DFT results

Y2In2AlGaN6 (No. 6) was studied in MACE-MPA-0+D3(BJ) (machine-learned potential), where its V/N equals 11.9 Å^3/atom.
Within r2SCAN meta-GGA, Nb2Se3 (No. 11) (biaxial ε∥ = -1.5%, (001) plane) is found to have a V/N of 20.2 Å^3/atom. Measurements on unstrained Nb2Se3 (P21/m) find a volume of 20.02 Å³/atom (diffraction).
Within GFN1-xTB (tight binding), zincblende SiC (biaxial ε∥ = -1%, (111) plane) is found to have a V/N of 11.1 Å^3/atom. Experiment gives unstrained SiC (F-43m) a volume of 10.35 Å³/atom (diffraction).
Within DFT-LDA, B6N5As (No. 189) is found to have a V/N of 10.0 Å^3/atom.